| Crystal | Space group | Case | experiment | Method | Remark | Result |
|---|---|---|---|---|---|---|
| α-aluminum oxide (0001) surface | - | 8.7-Å-thick slab | Al2O3 (R-3c): mean surface energy 1 J/m² (from equilibrium with liquid nickel, sessile drop) | r²SCAN | doubtful: it includes the strain energy of another functional's geometry | surface energy per unit area 1.88 J/m^2 |
| HgIn | R-3m | under +2.4% of biaxial strain in the (0001) plane | unstrained HgIn (R-3m): a = 3.576, c = 13.068 Å (diffraction) | PBEsol | - | lattice parameter along the a axis 3.683 angstrom; c-axis length 12.85 angstrom |
| monoclinic bismuth antimonide | P21/m, No. 11 | - | BiSb (R-3m): density 8.392 g/cm³ (284.15 K, specific gravity of Bi-Sb alloy) | PBE | - | lattice parameter along the a axis 4.764 angstrom; lattice parameter b 4.487 angstrom; c-axis length 6.538 angstrom; mass density 7.891 g cm⁻³; mean NN distance 2.991 angstrom; lattice angle β of the conventional cell 95.10 ° |
| bcc lithium metal | - | neutral v_Li, 54 atoms per supercell | - | PBEsol | - | mean radial shift ⟨Δr⟩ of the defect's first neighbours (negative if inward) -0.194 angstrom; maximum host-atom displacement 0.194 angstrom |
| zinc-blende aluminum antimonide | - | neutral Al_Sb, Al-rich limit, 32-atom supercell | - | LAK | doubtful: it includes the strain energy of another functional's geometry | formation enthalpy 2.08 eV |
| cubic platinum (001) surface | Fm-3m, No. 225 | 6.0-Å-thick slab | Pt (fcc, Fm-3m): work function 5.65 eV (298 K) | LDA | - | electron work function 6.08 eV |
| rhombohedral Ga2In3P3As2 (11-20) surface | R3m, No. 160 | 8.2-Å-thick slab | - | PBEsol | - | mean NN distance 2.463 angstrom; film thickness measured between the outermost atomic centers 7.114 angstrom; shortest interatomic distance d_min 2.337 angstrom |
| monoclinic Mo2W2SSe7 | Cm, No. 8 | P_Se (site 7 of 7), on 1 of 14 sublattice sites | - | PBE+D3(BJ) | - | substitution energy 1.18 eV |
| monoclinic AgLiSe | P21, No. 4 | - | - | PET-OMat-S (machine-learned potential) | - | E_form -0.63 eV/atom |
| orthorhombic Ir3Co | Imm2, No. 44 | - | - | MACE-MPA-0 (machine-learned potential) | - | enthalpy of mixing ΔH_mix with respect to pure P63/mmc cobalt and P63/mmc iridium -27.91 meV per atom |
| chalcopyrite silver thiogallate (110) surface | - | 10.0-Å-thick slab | - | r²SCAN | - | conduction band minimum below the vacuum level 4.07 eV |
| Te2GeO6 | P21/c | (010) surface, 10.3 Å film | - | r²SCAN | - | calculated energy band gap 3.00 eV |
| SnGe | P63mc | - | - | r²SCAN | - | mean density of states in a window of roughly ±0.2 eV centred on E_F 0.019 states/eV per atom |
| orthorhombic NbTaB4 | Immm, No. 71 | - | - | SevenNet-l3i5 (machine-learned potential) | - | volume 9.3 Å³ per atom |
| monoclinic Si2GeN4 (010) surface | P21/m, No. 11 | 7.4-Å-thick slab | - | PBEsol | - | E_vac − E_VBM 5.87 eV |
| orthorhombic GaInCdS4 | Ama2, No. 40 | - | - | r2SCAN+D3(BJ) | - | effective mass of electrons 0.23 mₑ |
| orthorhombic TaAgS3 | Cmcm, No. 63 | P_S (4-fold site), 16.7% P doping | - | LDA (VWN) | doubtful | mean density of states in a window of roughly ±0.4 eV centred on E_F 0.252 states/eV per atom |
| rhombohedral HgCdSSe (11-20) surface | R3m, No. 160 | 4.2-Å-thick slab | - | PBEsol | - | E_vac − E_VBM 5.62 eV |
| W2TiVO8 | Cmmm | (010) surface, 10.3 Å film | - | PBE | doubtful | mean density of states in a window of roughly ±0.2 eV centred on E_F 0.686 states/eV per atom |
| monoclinic Si6GeC3Sn2 | Cm, No. 8 | - | - | r²SCAN | - | average distance d_avg from Ge to the 4 nearest atoms 2.135 angstrom; average distance d_avg from C to the 4 nearest atoms 2.021 angstrom |
| orthorhombic SnNi (110) surface | Pnma, No. 62 | 9.6-Å-thick slab | - | LDA | - | mean density of states in a window of roughly ±0.2 eV centred on E_F 0.513 states/eV per atom |
| WTa | - | (100)-cut slab, around 8 angstroms thick, outermost tantalum swapped out for vanadium | - | PBEsol | - | mean density of states in a window of roughly ±0.2 eV centred on E_F 1.196 states/eV per atom; spin polarization near the Fermi level 23.00 %; maximum atom-resolved spin moment 1.163 μB |
| rhombohedral AgCu3O2 | R-3m, No. 166 | - | - | PBE+U | doubtful: it relaxed to a cell whose proportions differ from the given one's by over 8% | calculated energy band gap 0.58 eV |
| PbSn4 | I-4m2 | (100) surface, 7.0 Å film | - | r2SCAN+SOC | - | mean density of states in a window of roughly ±0.2 eV centred on E_F 0.349 states/eV per atom |
| Fe2AlB2 | Cmmm | neutral Al vacancy, 25-atom cell, from the pure elements | - | rSCAN | doubtful: it includes the strain energy of another functional's geometry | formation enthalpy 3.02 eV |
| hexagonal AuScGe (10-10) surface | P63mc, No. 186 | 14.9-Å-thick slab | - | PBEsol | - | mean density of states in a window of roughly ±0.2 eV centred on E_F 0.409 states/eV per atom |
| cubic germanium antimonide (001) surface | Fm-3m, No. 225 | 14.3-Å-thick slab | - | LDA | - | electron work function 4.52 eV |
| h-MgO | P63/mmc | (11-20) surface, 7.0 Å film | MgO (Fm-3m): ionisation energy 9.1 eV (UPS) | LDA | - | E_vac − E_VBM 5.51 eV |
| tetragonal AlGa2NAs2 (100) surface | I-4m2, No. 119 | 5.6-Å-thick slab | - | MS2 | - | electron work function 4.74 eV |
| wolframite-type scandium tantalate | - | Ca_Sc, on 1 of 4 sublattice sites | - | r²SCAN | - | substitution energy 4.32 eV |
| InGaAlP3 | P3m1 | (11-20) surface, 8.0 Å film | - | RPBE+D3 | - | conduction band minimum below the vacuum level 3.93 eV |
| trigonal Cd6SSe5 | P3m1, No. 156 | Te_Se (site 3 of 5), on 1 of 15 sublattice sites | - | WC | doubtful: it includes the strain energy of another functional's geometry | substitution energy 0.49 eV |